Calculated properties

Calculations on orthorhombic B₄PAsSb₂ (No. 25) with PET-OMat-S (machine-learned potential) yield a formation energy per atom of 0.19 eV atom⁻¹. Calculations on PtSn (P213) with HISS yield a theoretical bandgap of 0.00 eV. When PtSn (B8_1, P63/mmc) is measured, the band gap is 0 eV (a metal, no gap). Calculations on orthorhombic Cu₆SnWSe₄S₄ (No. 44) (+0.8% biaxial strain parallel to (010)) with DD-RSH-CAM yield a theoretical minimum direct band gap of 1.833 eV. With DFT (r2SCAN), we obtain for chalcopyrite CuAlS₂ a length of lattice vector a of 5.293 Å, a c-axis lattice parameter of 10.46 Å, a density of 3.503 g cm⁻³ and a mean nearest-neighbor separation of 2.272 Å. Measurements on it find a = 5.323 Å and a density of 3.47 g/cm³ (chalcopyrite). With MS-B86bl, we obtain for tetragonal Ru₃CuAl₄ (No. 123) an average DOS within approximately ±0.2 eV of the Fermi level of 0.342 states/eV per atom. With r²SCAN+rVV10, we obtain for orthorhombic WTiMo₂Te₈ (No. 25) (at p = 2 GPa) a softest optical mode frequency at q = 0 (negative if unstable) of 29.45 cm^-1. Calculations on orthorhombic ScIn₂AlN₄ (No. 65) (at p = 3 GPa) with hybrid DFT (HSE06) yield a theoretical bandgap of 2.34 eV. With DFT (PBEsol), we obtain for Ni3PtAu4 (R-3m) an isotropic Poisson ratio (VRH) of 0.369, a longitudinal wave velocity of the polycrystalline aggregate of 4.095 km s⁻¹, a polycrystalline shear wave velocity of 1.866 km s⁻¹ and a Debye temperature derived from elastic moduli of 256.8 K. With DFT (PBEsol), we obtain for orthorhombic AcAg₂BS₄ (No. 23) a theoretical bandgap of 0.49 eV. Calculations on rhombohedral ZnSiN₂ (No. 166) with PBEsol+D3(BJ) yield a hole effective mass (harmonic mean over directions) of 0.668 m0. Calculations on rhombohedral SrI₂ (No. 166) with r²SCAN+rVV10 yield an atomic volume of 45.7 Å^3/atom. In experiments on SrI2 (Pbca), the volume is 41.45 Å³/atom (diffraction). Calculations on antiperovskite ZnCo₃N with r²SCAN+rVV10 (remark: doubtful: the cell and its end members may not have kept one structure) yield an excess enthalpy over a mechanical mixture of Pm-3m Co₄N and Pm-3m Zn₄N of -218.0 meV per atom. With MACE-MPA-0 (machine-learned potential), we obtain for tetragonal Hf₄Fe (No. 87) (at p = 6 GPa) an atomic volume of 18.4 Å^3/atom. With DFT (PBEsol), we obtain for Ga8PAs6Sb (R3m) an atomic volume of 23.0 Å^3/atom. With DFT (r2SCAN), we obtain for monoclinic Au₂AsPO₈ (No. 5) a static εr of 5.9. Calculations on orthorhombic PtNiCuAl₃ (No. 38) with DFT (r2SCAN) yield a formation energy per atom of -0.53 eV atom⁻¹. With DFT (PBEsol), we obtain for HfTa2Al4 (I4/mmm) a softest optical mode frequency at q = 0 (negative if unstable) of 78.52 cm^-1, a phonon-induced electrical resistivity parallel to the basal plane at room temperature of 47.37 uOhm cm, a c-axis ρe-ph at room temperature of 34.71 uOhm cm, a λep of 0.215 and a conduction-electron mean free path at room temperature of 9.776 nm. Calculations on La2CuSi3 (P-6m2) with DFT (r2SCAN) yield an average DOS within approximately ±0.2 eV of the Fermi level of 0.496 states/eV per atom, a direction-averaged Drude plasma frequency of 3.860 eV, an intraband plasma frequency ωp (E ∥ ab) of 4.619 eV, an ωp ∥ c of 1.421 eV, a ρ0λ averaged over transport directions of 18.55 10⁻¹⁶ Ω m² and a (ρλ)_ab of 13.11 10⁻¹⁶ Ω m². Calculations on orthorhombic MoIr₂ (No. 63) with r²SCAN+rVV10 yield a formation energy per atom of -0.35 eV atom⁻¹. With DFT (r2SCAN), we obtain for rhombohedral MgZnSSe (No. 160) (-1.5% biaxial strain parallel to (10-10)) a strain perpendicular to the (10-10) plane of 1.370 %. Calculations on trigonal CdZn₂O₃ (No. 156) with hybrid DFT (HSE06) yield a theoretical minimum direct band gap of 1.594 eV. Calculations on tetragonal YScInAl (No. 99) with DFT-LDA yield a formation energy per atom of -0.50 eV atom⁻¹. Calculations on orthorhombic CsRbLi₄BiSb (No. 25) with hybrid DFT (HSE06) yield a theoretical bandgap of 0.99 eV. With DFT (r2SCAN), we obtain for monoclinic Cd₂Hg₃SSeTe₃ (No. 8) a formation energy per atom of -0.38 eV atom⁻¹.